Q: What does r2SCAN+U give for Fe2TiO5 (Cmc21)?
A: The volume is 11 Å³ per atom.
Measurements on Fe2TiO5 (C2/c) find a volume of 10.43 Å³/atom (diffraction).

Q: What does DFT-r2SCAN give for Hf3IrN (Cmcm)?
A: The volume is 16 Å³ per atom.

Q: What does DFT-r2SCAN give for Sr2Au2Al3 (C2/m)?
A: The volume is 23 Å³ per atom.

Q: What does DFT-r2SCAN give for La2PtZn4Ga3 (P-4m2, no. 115)?
A: The volume is 19 Å³ per atom.

Q: What does DFT-r2SCAN give for SbBO4 (I4_1/amd, no. 141)?
A: The volume is 9 Å³ per atom.

Q: What does DFT-r2SCAN give for Sc6SiSe3S2 (C2/m, no. 12)?
A: The volume is 20 Å³ per atom.

Task: estimate the r2SCAN+rVV10 result for KInP2S7 (C2, no. 5).
Answer: volume 25 Å³ per atom
Measurements on it find a volume of 24.74 Å³/atom (diffraction).

Q: What does DFT-r2SCAN give for WMnB (C2/m, no. 12)?
A: The volume is 11 Å³ per atom.

Q: What does r2SCAN+rVV10 give for Pb2InPuBr8 (P2/m, no. 10)?
A: The volume is 37 Å³ per atom.

Q: What does DFT-r2SCAN give for SrNi4Sb2 (R-3m, no. 166)?
A: The volume is 18 Å³ per atom.

Task: estimate the DFT-r2SCAN result for FeNi (Fd-3m, no. 227).
Answer: volume 11 Å³ per atom
Experiment gives FeNi (P4/mmm) a volume of 11.49 Å³/atom (diffraction).

Q: What does DFT-r2SCAN give for Na2MnScSe4 (P2/m, no. 10)?
A: The volume is 22 Å³ per atom.

Q: What does DFT-r2SCAN give for Mg2Al3MoS8 (R-3m)?
A: The volume is 19 Å³ per atom.

Task: estimate the DFT-r2SCAN result for ScRuRhGa (Pmmm, no. 47).
Answer: volume 15 Å³ per atom

Task: estimate the DFT-r2SCAN result for Hf3NbRu4 (Pmmm, no. 47).
Answer: volume 17 Å³ per atom

Q: What does r2SCAN+U give for Sr2NiNbO6 (I4/m, no. 87)?
A: The volume is 12 Å³ per atom.

Q: What does DFT-r2SCAN give for Sc3Ni4As4 (Pm, no. 6)?
A: The volume is 16 Å³ per atom.

Task: estimate the r2SCAN+rVV10 result for FrAuUTe3 (Cmcm, no. 63).
Answer: volume 36 Å³ per atom

Task: estimate the DFT-r2SCAN result for MnAm2O2Se2 (P-4m2).
Answer: volume 20 Å³ per atom

Q: What does r2SCAN+rVV10 give for La5RhSe4 (I4/mmm, no. 139)?
A: The volume is 28 Å³ per atom.

Task: estimate the DFT-r2SCAN result for HfVSi (Pnma, no. 62).
Answer: volume 16 Å³ per atom

Q: What does DFT-r2SCAN give for Mg2Rh (Pnma, no. 62)?
A: The volume is 16 Å³ per atom.

Q: What does DFT-r2SCAN give for Mg3Ag4In (R-3m, no. 166)?
A: The volume is 18 Å³ per atom.

Q: What does DFT-r2SCAN give for CaCuAgIn (F-43m, no. 216)?
A: The volume is 20 Å³ per atom.